{"compound": "WTiO4", "space_group": "I-4m2", "method": "PBE", "formation energy per atom [eV atom⁻¹]": -2.4}
{"compound": "NbPb2ScO6", "space_group": "Amm2, orthorhombic", "method": "PBE", "formation energy per atom [eV atom⁻¹]": -2.3}
{"compound": "Al10RuTi5", "space_group": "P4mm, tetragonal", "method": "MACE-MPA-0 (machine-learned potential)", "formation energy per atom [eV atom⁻¹]": -0.4}
{"compound": "tetragonal argentic oxide", "experiment": "AgO (P21/c): formation enthalpy = -12 kJ/mol", "method": "LAK", "remark": "doubtful: it includes the strain energy of another functional's geometry", "formation energy per atom [eV atom⁻¹]": -0.3}
{"compound": "epsilon-indium(II) selenide", "system": "ultrathin sheet, 1 layer", "method": "LDA", "remark": "doubtful: it includes the strain energy of another functional's geometry", "formation energy per atom [eV atom⁻¹]": -0.4}
{"compound": "SnGe5Se2Te4", "space_group": "Cm", "method": "PBE", "remark": "doubtful: it includes the strain energy of another functional's geometry", "formation energy per atom [eV atom⁻¹]": -0.1}
{"compound": "ZnMgCl4", "space_group": "P2/m, monoclinic", "system": "ultrathin sheet, 1 layer", "method": "PBE+D3", "remark": "doubtful: it includes the strain energy of another functional's geometry", "formation energy per atom [eV atom⁻¹]": -1.5}
{"compound": "Al8In2P5Sb4As", "space_group": "Cm, monoclinic", "method": "PBEsol", "formation energy per atom [eV atom⁻¹]": -0.3}
{"compound": "4H(b)-tantalum(IV) selenide", "system": "ultrathin sheet, 1 layer", "method": "LDA", "remark": "doubtful: it includes the strain energy of another functional's geometry", "formation energy per atom [eV atom⁻¹]": -0.7}
{"compound": "calcite-type nickelous carbonate", "experiment": "formation enthalpy = -680 kJ/mol (298 K)", "method": "PBEsol", "remark": "not the ground state", "formation energy per atom [eV atom⁻¹]": -1.2}
{"compound": "W3Ta", "space_group": "Cmmm, orthorhombic", "method": "rev-vdW-DF2", "remark": "doubtful: it includes the strain energy of another functional's geometry", "formation energy per atom [eV atom⁻¹]": -0.1}
{"compound": "AlInO3", "space_group": "Cm, monoclinic", "method": "SCAN", "remark": "doubtful: it includes the strain energy of another functional's geometry", "formation energy per atom [eV atom⁻¹]": -2.5}
{"compound": "MoPt2-type VPt2", "space_group": "Immm", "experiment": "formation enthalpy = -111.6 kJ/mol (direct synthesis calorimetry at 1473 K)", "method": "PBE", "formation energy per atom [eV atom⁻¹]": -0.6}
{"compound": "CoMo2S4", "space_group": "C2/m, monoclinic", "method": "PBE", "formation energy per atom [eV atom⁻¹]": -0.6}
{"compound": "Ba5Si3", "space_group": "P4/ncc, tetragonal", "experiment": "formation enthalpy = -339.2 kJ/mol (powder, Knudsen effusion vapour pressures)", "method": "vdW-DF-C09", "remark": "doubtful: it includes the strain energy of another functional's geometry", "formation energy per atom [eV atom⁻¹]": -0.5}
{"compound": "VFe2Co", "space_group": "P4/mmm", "method": "MACE-MPA-0 (machine-learned potential)", "formation energy per atom [eV atom⁻¹]": -0.1}
{"compound": "L12 Ag3Au", "method": "PBE+D4", "remark": "doubtful: it includes the strain energy of another functional's geometry", "formation energy per atom [eV atom⁻¹]": 0.0}
{"compound": "InGaTeSe", "system": "sheet", "method": "PET-MAD-S 1.6 (machine-learned potential)", "formation energy per atom [eV atom⁻¹]": -0.5}
{"compound": "LiPd2Mn", "space_group": "Fm-3m, cubic", "method": "r2SCAN", "remark": "doubtful: it includes the strain energy of another functional's geometry", "formation energy per atom [eV atom⁻¹]": -0.5}
{"compound": "CdBiO2Br", "space_group": "P21/m", "method": "revPBE", "formation energy per atom [eV atom⁻¹]": -1.0}
{"compound": "Pd2BC2", "space_group": "I4/mmm, tetragonal", "method": "PBE", "formation energy per atom [eV atom⁻¹]": 0.8}
{"compound": "MgH4ZnO4", "space_group": "P2/m, monoclinic", "system": "ultrathin sheet, 1 layer", "method": "r²SCAN+D3(BJ)", "remark": "doubtful: it includes the strain energy of another functional's geometry", "formation energy per atom [eV atom⁻¹]": -1.5}
{"compound": "Cs3P2Br7Cl2", "space_group": "Cm, monoclinic", "method": "SevenNet-0 (machine-learned potential)", "formation energy per atom [eV atom⁻¹]": -1.1}
{"compound": "Al2In2BAs5", "space_group": "Cm, monoclinic", "method": "PET-MAD-S 1.6+D3(BJ) (machine-learned potential)", "formation energy per atom [eV atom⁻¹]": -0.3}